* Rb6Cu2F9 (Cm): PBE formation energy from the elements -2.27 eV atom⁻¹
* Re2P (Pnma): PBE formation energy from the elements -0.30 eV atom⁻¹
* YOF (P-3m1): HSE06+D3 formation energy from the elements -4.10 eV atom⁻¹; vs observed: YOF (R-3m): formation enthalpy = -1235 kJ/mol, or -4.266 eV/atom (powder, 298 K, oxide melt drop solution calorimetry)
* LuAuBe4 (F-43m): r2SCAN formation energy from the elements -0.03 eV atom⁻¹
* YbBe2 (Fd-3m): r2SCAN formation energy from the elements 0.11 eV atom⁻¹
* Hf3TaON5 (P1): HSE06 formation energy from the elements -1.88 eV atom⁻¹
* GdPd2P2 (I4/mmm): r2SCAN formation energy from the elements -1.02 eV atom⁻¹
* RbLiO (Pnma): r2SCAN formation energy from the elements -1.52 eV atom⁻¹
* ZrFe4As2 (P42/mnm): r2SCAN formation energy from the elements -0.35 eV atom⁻¹
* Cu3Nb2O8 (P-1): r2SCAN formation energy from the elements -1.88 eV atom⁻¹
* ZnBe2MoN4 (Pc): r²SCAN+rVV10 formation energy from the elements -0.75 eV atom⁻¹
* NaCuTe (I4mm): r²SCAN+rVV10 formation energy from the elements -0.57 eV atom⁻¹
* Ca2NiIrO6 (P21/c): r2SCAN formation energy from the elements -1.95 eV atom⁻¹
* GdBiI6 (R3): r²SCAN+rVV10 formation energy from the elements -1.05 eV atom⁻¹
* C11b Cr2Al: PBE formation energy from the elements -0.13 eV atom⁻¹; vs observed: formation enthalpy = -32.7 kJ/mol (C11)
* Rb2Ag2HfSe4 (C222): r²SCAN+rVV10 formation energy from the elements -1.11 eV atom⁻¹
* Cs3Cr4O12 (R3): r2SCAN formation energy from the elements -2.10 eV atom⁻¹
* Cs3Mn4Te6 (F222): PBE formation energy from the elements -0.54 eV atom⁻¹
* Y3Ag4Ge4 (Immm): r2SCAN formation energy from the elements -0.57 eV atom⁻¹
* Mg2RuH4 (Cmcm): PBE formation energy from the elements -0.33 eV atom⁻¹
* CaPb3 (Pm-3m): r2SCAN formation energy from the elements -0.40 eV atom⁻¹
* Tb3ScS6 (C2): r2SCAN formation energy from the elements -2.33 eV atom⁻¹
* K2BaSnTe4 (I-42m): r2SCAN formation energy from the elements -1.16 eV atom⁻¹
* SrZrSe3 (Pnma): r2SCAN formation energy from the elements -1.89 eV atom⁻¹
* MgIrIn2 (Cmcm): r2SCAN formation energy from the elements -0.32 eV atom⁻¹
* TlAuSe (Pmma): r²SCAN+rVV10 formation energy from the elements -0.28 eV atom⁻¹
* CaMgFeH6 (P-3m1): PBE formation energy from the elements -0.29 eV atom⁻¹
* Ni2Al (P6422): r2SCAN formation energy from the elements -0.41 eV atom⁻¹
* Li2ZnSiSe4 (I-4): HSE06 formation energy from the elements -0.98 eV atom⁻¹
* NbFeB (I41/amd): r2SCAN formation energy from the elements -0.50 eV atom⁻¹
* Ti2SbP (P63/mmc): r2SCAN formation energy from the elements -1.01 eV atom⁻¹
* La2Lu4O9 (C2/m): r2SCAN formation energy from the elements -3.72 eV atom⁻¹